Calculated properties

PBEsol run on Hf3SnO8 in Pmm2, -1% [100] uniaxial strain finished: theoretical energy gap = 2.46 eV
PBEsol run on YNbO4 in P2/c finished: directionally averaged hole effective mass (harmonic mean) = 1.715 m_0, G_Hill = 69.91 GPa, Young's modulus (Voigt–Reuss–Hill average) = 183.2 GPa, Poisson's ratio (Hill) = 0.310, v_L (polycrystal) = 6.700 km/s
PBE run on Sn2GePb in Pm finished: V/N = 34.7 A^3/atom
r2SCAN run on Y3Au4 in R-3, in the Y3Pd4 lattice finished: theoretical energy gap = 0.00 eV
PBE run on α-LiAlO2 in R-3m, +1.6% uniaxial strain along [1-100] finished: strain-induced change in total energy = 2.222 meV atom⁻¹, uniaxial stress (tension positive) = 5.318 GPa
r2SCAN run on Sb4S3Se3, atomically thin sheet (remark: doubtful) finished: electron affinity χ = 4.48 eV
SevenNet-0 (machine-learned potential) run on Zn2GeSiN4 in Pc, +1% [001] uniaxial strain finished: V/N = 11.2 A^3/atom
PBEsol+D3 run on In2GaAl2N5 in R3m (remark: doubtful: it includes the strain energy of another functional's geometry) finished: enthalpy of formation = -0.80 eV per atom
MACE-MPA-0 (machine-learned potential) run on KFeCl3 in Pnma, ε_biax = +0.75% in the (010) plane finished: V/N = 25.4 A^3/atom [measured: unstrained KFeCl3 (Pnma): volume 23.70 Å³/atom (diffraction)]
r2SCAN run on LiCuCl2 in R-3m finished: density = 3.530 g cm⁻³, average distance from each atom to its closest neighbor = 2.548 angstrom, length of lattice vector a = 3.628 angstrom, c-axis length = 17.50 angstrom, average distance from the Cu site to its 6 nearest neighbors = 2.543 angstrom
WC run on AgAl3 in P-6m2 (remark: without LO-TO splitting) finished: top zone-centre optical mode = 323 1/cm
PBE run on CdPbSeTe in P3m1 finished: theoretical energy gap = 0.70 eV
LDA run on Ba2GeTe3 in P-3m1 finished: electron effective mass = 0.21 m_0
PET-OMAD-S (machine-learned potential) run on Na2La2Ti3O10 in I4/mmm, +4.5% equibiaxial strain in (001), other strain components zero finished: strain-induced change in total energy = 43.63 meV atom⁻¹, mean in-plane normal stress in the tension-positive convention = 10.99 GPa
WC run on 4H-carborundum in P63mc, ε_biax = +2% in the (0001) plane finished: directionally averaged hole effective mass (harmonic mean) = 0.513 m_0 [measured: unstrained SiC (4H, P63mc): hole mass 1 m_e (density-of-states)]
PBE0@PBE run on Li2NbSbO6 in R3 finished: theoretical energy gap = 5.38 eV